First-principles data

V$_{2}$FeBa$_{3}$O$_{9}$ in P6$_{3}$/mmc | PBE+U | volume: 13.6 Å³/atom
SiH in P$\bar{3}$m1 | GW (G₀W₀@PBE) | theoretical minimum direct band gap: 3.193 eV
MoW$_{3}$Se$_{6}$Te$_{2}$ in P$\bar{6}$m2 | hybrid DFT (HSE06) | theoretical minimum direct band gap: 0.861 eV
FeCuLiF$_{6}$ in P4$_{2}$nm | PBE+U | volume: 11.4 Å³/atom
CuSeO$_{4}$ in Cmcm, -0.75% uniaxial strain along [100] | DFT-PBEsol | theoretical band-gap energy: 0.00 eV
VBiN$_{2}$Br$_{2}$ in Amm2 | AM05 | highest spin magnetic moment among all atomic sites: 1.181 Bohr magnetons
Sn$_{4}$Cu$_{3}$Au in C2, +1% biaxial strain in the (001) plane, other dimensions held | DFT (LDA) | theoretical band-gap energy: 0.00 eV
In$_{2}$LuScO$_{6}$ in I$\bar{4}$2m | SCAN (remark: doubtful: it includes the strain energy of another functional's geometry) | E$_{form}$: -2.36 eV atom⁻¹
PbLi$_{3}$ in Fm$\bar{3}$m | DFT (r2SCAN) | volume: 18.7 Å³/atom; vs lab value: volume 18.69 Å³/atom (diffraction)
Pb2MnN2 in I4/mmm | rev-vdW-DF2 | a-axis length: 3.537 Å | c-axis lattice parameter: 15.26 Å | mass density: 8.649 g cm⁻³ | mean nearest-neighbour distance: 2.101 Å
FeMgO$_{3}$ in R$\bar{3}$, +2% uniaxial strain along [0001], other dimensions held | DFT-PBEsol | total magnetic moment per atom: 0.40 μB per atom
Mg3Si2GeN6 in P31m | DFT-PBEsol (remark: doubtful) | orientationally averaged effective hole mass (harmonic average): 0.862 m_0